First-principles data

LC-ωPBE gives Zr2Sn3S2Se8 (space group P3m1, no. 156) a computed band-gap energy of 5.79 eV.
r2SCAN gives InAl3AsSb3 (space group Pmm2) a computed band-gap energy of 0.94 eV.
r2SCAN+rVV10 predicts that WTe2 (space group Cmce) (on the lattice of MnTe2) has a computed band-gap energy of 0.00 eV. In the lab, WTe2 (1T' monolayer, Pmn21) shows a band gap of 0.06 eV (monolayer, film, ARPES).
HSE06 gives TlAgMnSnCl6 (space group R3) (on the lattice of TlAgMnSnBr6) a computed band-gap energy of 3.90 eV.
TPSS gives Zn7HgSe7Te (space group P3m1, no. 156) a computed band-gap energy of 0.35 eV.
HSE06 predicts that MnPd2 (space group Cmcm, no. 63) (in the unit cell of MnFe2) has a computed band-gap energy of 0.00 eV.
LDA gives InSiTe3 (space group P-31m) (+1.5% shear strain between [11-20] and [1-100]) a computed band-gap energy of 0.28 eV.
r2SCAN predicts that SnWO5 (space group C2, no. 5) (uniaxial [010] strain of +3%, laterally clamped) has a computed band-gap energy of 2.78 eV.
HSE06 gives Zn2STe (space group R3m, no. 160) a computed band-gap energy of 1.30 eV. When ZnS0.5Te0.5 (alloy) is measured, the band gap is 2.36 eV.
HSE06 predicts that YPt2B2C (yttrium platinum borocarbide) (space group I4/mmm, no. 139) (under uniaxial strain of +2% in the [001] direction) has a computed band-gap energy of 0.00 eV. In experiments on unstrained YPt2B2C (LuNi2B2C type, I4/mmm), the band gap is 0 eV (a metal, no gap).
revPBE0 predicts that FeSbTe (space group P21/c) (+2.25% uniaxial strain along [100]) has a computed band-gap energy of 1.33 eV.
OFR2 gives NiPd2Co (space group I4/mmm) a computed band-gap energy of 0.00 eV.
DD-RSH-CAM gives Tl2NbSCl5 (space group I4mm) a computed band-gap energy of 3.80 eV.
SCAN gives Ga3PAsSb (space group P3m1) (on the lattice of Al3PAsSb) a computed band-gap energy of 0.00 eV.
HSE06 predicts that MgAgGaSe3 (space group Cm, no. 8) has a computed band-gap energy of 1.29 eV.
AM05 gives VSiC2 (space group P3m1, no. 156) a computed band-gap energy of 0.00 eV.
vdW-DF3-opt1 predicts that TiNbSb (space group I4/mmm, no. 139) has a computed band-gap energy of 0.00 eV.
DD-RSH-CAM gives InS (indium monosulfide) (space group Pnnm, no. 58) (under uniaxial strain of +1.5% in the [100] direction) a computed band-gap energy of 2.66 eV. Experimentally, unstrained InS (Pnnm) has a band gap of 1.9 eV (single crystal, 300 K, optical measurements).
PBEsol+DMFT predicts that Sr2NiI (space group P21/m, no. 11) has a computed band-gap energy of 0.00 eV.
HSE06 predicts that IrCo3Ni (space group Imm2, no. 44) (-2% isotropic strain within the (010) plane) has a computed band-gap energy of 0.00 eV.
SCAN+rVV10 gives ZrAuSn (space group P63mc, no. 186) a computed band-gap energy of 0.00 eV.
HSE06 predicts that CsScSSe (space group R3m, no. 160) has a computed band-gap energy of 2.34 eV.
SCC-DFTB+LJ (tight binding) gives C34H44 (space group P-1, no. 2) (at a pressure of 3 GPa) a computed band-gap energy of 1.78 eV.
HSE12s predicts that Sc2TiN3 (space group Cmmm, no. 65) has a computed band-gap energy of 0.00 eV.